Ti4MnRh5 (P4/mmm); r²SCAN+SOC; magnetocrystalline anisotropy constant -0.61 MJ/m³; MCA energy -0.56 meV per magnetic atom; spin magnetization μ₀M 0.40 T
SrLaO2(O2) (Cm); r²SCAN; elastic stiffness constant C11 127 GPa; elastic stiffness constant C12 76.6 GPa; elastic stiffness constant C13 39.4 GPa; elastic stiffness constant C22 126 GPa; elastic stiffness constant C23 39.0 GPa; elastic stiffness constant C33 86.7 GPa
La6RhAu2 (P21/c); r²SCAN; per-atom electron population of the occupied Au(5d) states 9.5; centroid of the occupied Au 5d PDOS (EF = 0) -5.09 eV
Au2Mg8Sn (Cm, #8); r²SCAN; 5d-projected local density of states at the Fermi level per eV per gold atom 0.030; 5s-projected local density of states at the Fermi level per eV per tin atom 0.034; 5p-projected local density of states at the Fermi level per eV per tin atom 0.35
IO2U (Cmcm, #63); r²SCAN+rVV10 shifted to the HSE06 gap; calculated absorption onset energy minus bandgap 0.50 eV; direct-transition absorption onset at α = 10 × 10⁴ cm⁻¹ 2.44 eV; absorption coefficient at 589 nm from direct transitions 0.58 per μm; ideal solar cell efficiency for a 0.5 μm thick absorber with direct absorption only 16.1 %
scheelite-type yttrium tantalate; r²SCAN; calculated smallest direct band-gap energy Eg,dir 5.23 eV; calculated energy gap including spin-orbit interaction 4.95 eV [observed: YTaO4 (C2/c): band gap 5.0 eV (transmittance); YTaO4 (phase not stated): optical gap 5.2 eV (luminescence excitation spectrum)]
Ba2BiPd6 (C2/m, #12); r²SCAN; average Ba Bader charge 1.24 e; average Pd Bader charge -0.43 e; average Bi Bader charge 0.10 e
Tutton salt Tl2Zn(SO4)2·6H2O; r²SCAN; elastic stiffness constant C44 8.9 GPa; elastic stiffness constant C55 13.4 GPa; elastic stiffness constant C66 5.7 GPa; elastic stiffness constant C15 -6.8 GPa; elastic stiffness constant C25 0.4 GPa; elastic stiffness constant C35 -2.4 GPa
HfNa3O8Sc3 (R-3m, #166); r²SCAN; minimum hafnium–oxygen bond distance d_min 2.08 Å; minimum scandium–oxygen bond distance d_min 2.13 Å; minimum sodium–oxygen bond distance d_min 2.46 Å
C8H5LiO4 (P21/c); r²SCAN+rVV10; ΔEf -0.63 eV atom⁻¹
orthorhombic SiSe2 (Ibam); HSE; calculated VBM–CBM gap 2.63 eV [observed: SiSe2 (phase not stated): band gap 2.4 eV]
CrRh2Cu (Pmmm); r²SCAN; mean atomic volume 13.1 A^3/atom
Sr2GaBiP (P21/m); r²SCAN+rVV10; centroid of the occupied Bi 6p PDOS (EF = 0) -2.49 eV; per-atom electron population of the occupied P(3p) states 4.5; centroid of the occupied P 3p PDOS (EF = 0) -2.46 eV
Ir2Ni2P3Y2 (I-4m2, #119); r²SCAN; ΔEf -1.13 eV atom⁻¹
scandium hydroxide (R-3, #148); r²SCAN; elastic stiffness constant C15 -2.5 GPa
Pt2Au7 (P-62m); r²SCAN; unscreened plasma energy of the conduction electrons 6.43 eV; smallest eigenvalue of the unscreened plasma frequency tensor 6.05 eV; LSPR quality factor −ε′/ε″ (λ = 633 nm) 0.48; absorptance averaged over the solar spectrum in the opaque limit 32 %; VLT (10 nm film) 29 %; hyperbolic bandwidth 0.00 eV
FeMn2 (Cm, #8); r²SCAN (remark: metallic, and in good metals electrons carry most of the heat); ratio of bulk to shear moduli (K/G) 1.38; compressional wave velocity 5.14 km s⁻¹; shear-wave speed cs 3.12 km s⁻¹; vm 3.45 km s⁻¹; Debye temperature 437 K; lower limit of lattice thermal conductivity 1.1 W/m-K
VCr4Mn5 (P4/mmm); r²SCAN; magnetic moment per atom 0.32 μB per atom
As2MnNiZr4 (Pm, #6); r²SCAN; g(EF) 0.50 per eV per atom
AsAu2Te (Cm, #8); r²SCAN+rVV10; calculated VBM–CBM gap 0.00 eV
Ru2SnY2 (C2/c, #15); r²SCAN; EFG Vzz (Y) 6.73 ×10²¹ V/m²; Y-site field-gradient asymmetry parameter 0.81; EFG Vzz (Ru) 1.16 ×10²¹ V/m²; Ru-site field-gradient asymmetry parameter 0.95; magnitude of the Ru quadrupole coupling constant 12.9 MHz; frequency of the uppermost Ru NQR line 3.43 MHz
C4I2O4Ru (C2/c, #15); r²SCAN+rVV10; minimum carbon–oxygen bond distance d_min 1.13 Å; minimum ruthenium–carbon bond distance d_min 1.91 Å; minimum ruthenium–iodine bond distance d_min 2.76 Å
Au2Si4Sr3 (C2/m, #12); r²SCAN; elastic stiffness constant C46 -5.4 GPa
Ca2AgSb (P4/mmm); r²SCAN+rVV10; lightness (L*) 70; color coordinate a* 6; colour coordinate b* -3; C* (CIELAB color) 7